half-Heusler MgCuSn, compare: mixture / DFT (PBEsol) / V_PBEsol 19.42 Å^3/atom / energy of formation ΔEf (GGA-PBEsol) -0.191 eV per atom [measured: volume = 20.09 Å³/atom (diffraction)]
BiSI (P4/mmm) / r2SCAN+D4 / formation energy from the elements -0.29 eV per atom [measured: BiSI (Pnma): formation enthalpy = -120 kJ/mol (at 298 K, by electromotive force measurements)]
BaTiSi3O9 (P6_3) / r2SCAN+rVV10 / magnetic moment per atom 0.00 μB/atom
ZnAl3 (Pm-3m) / DFT (r2SCAN) / atomic volume 15.7 Å^3/atom
YGe2 (I41/amd) / DFT (r2SCAN) / theoretical energy gap 0.00 eV [measured: band gap = 0 eV (Cc (tetragonal), a metal, no gap)]
Li2Pt3Be (P-3m1) / phonons alone in r2SCAN, at 300 K / electron λ_mfp (300 K, r2SCAN) 15.1 nm
ThTi2O6 (C2/m) / r2SCAN+rVV10, averaged at 300 K / mean hole effective mass mh* 1.45 m0
Li3AlBr6 (R3) / r2SCAN+rVV10 / formation energy from the elements -1.51 eV per atom
Tl4Ge3Te5 (P1) / hybrid DFT (HSE06) / theoretical Eg (direct) 1.35 eV
Sr2Pd (Pa-3) / DFT (r2SCAN) / magnetic moment per atom 0.00 μB/atom
Na2Ca3AuSb3 (Amm2) / a calculation of effective masses (r2SCAN on HSE06's structure, without spin-orbit coupling) / mean hole effective mass mh* 0.32 m0 / electron DOS mass 0.21 m0 / effective electron mass mn* in the direction of lowest mass 0.17 m0 / effective electron mass mn* in the direction of largest mass 0.46 m0 / vertical energy gap from the conduction band edge to the next band up 0.36 eV / m*_DOS,h 0.50 m0
SiNBr (Pca2_1), window: 140 170 / r2SCAN+rVV10 / position of the strongest Raman peak between 140 and 170 cm⁻¹ 161 cm^-1 / absolute Raman efficiency of the dominant line in the 140–170 cm⁻¹ window 5.2 10⁻⁹ per cm and steradian / total Raman scattering efficiency in the 140–170 cm⁻¹ range (excluding LO modes) 5.2 10⁻⁹ per cm and steradian / Raman peak area ratio A(strongest, 140–170 cm⁻¹)/A(total above 50 cm⁻¹) for non-LO modes 1 % / frequency of the highest optical mode at q = 0 neglecting LO–TO splitting 980 cm^-1
Li2MgS2 (P-3m1) / hybrid DFT (HSE06) / atomic volume 16.0 Å^3/atom
CsRbK2(O2)2 (P-3m1) / DFT (r2SCAN) / formation energy from the elements -1.13 eV per atom
V2Tc2RuSi (Cmmm) / DFT (PBEsol) / formation energy from the elements -0.52 eV per atom
CaTe2O5 (Pbcn) / r2SCAN+rVV10 / atomic volume 17.1 Å^3/atom [measured: CaTe2O5 (P21/c): volume = 16.87 Å³/atom (293 K, diffraction)]
Ca5Sb2O2 (P4/mmm) / G0W0@r2SCAN (with r2SCAN's spin-orbit coupling added) / theoretical lowest direct energy gap at the G0W0 level including spin–orbit interaction 1.93 eV / theoretical ΔEg (direct minus fundamental, SOC-corrected G0W0) 0.00 eV
Na2ZnSiS4 (Pc) / DFT (PBEsol) / atomic volume 22.0 Å^3/atom
CuScO2 (P2/c) / DFT (r2SCAN) / atomic volume 12.2 Å^3/atom [measured: CuScO2 (P63/mmc): volume = 12.74 Å³/atom (290 K, diffraction)]
Hg2NbCl7 (Cm) / r2SCAN+rVV10 / magnetic moment per atom 0.00 μB/atom
Li2Si3B2O10 (C2) / DFT (r2SCAN) / volumetric mass density 2.70 g/cm^3 / energy above the convex hull of competing phases 20 meV per atom / energy of cohesion 6.21 eV per atom
Mg2RuH4 (Cmcm), temperature: 600, bands: hse06, doping: 20 / Boltzmann transport with scattering in proportion to the density of states (r2SCAN's bands fitted to HSE06's, with spin-orbit coupling) / Seebeck coefficient α with DOS-proportional scattering at an n-type carrier density of 10²⁰ cm⁻³ and 600 K -198 μV K⁻¹ / S (p = 10²⁰ cm⁻³, T = 600 K, τ⁻¹ ∝ DOS) 85 μV K⁻¹
LiRaP (P6_3/mmc) / DFT (r2SCAN) / magnetic moment per atom 0.00 μB/atom
GaTeCl (Pnnm) / r2SCAN+rVV10 / theoretical Eg (direct) 2.70 eV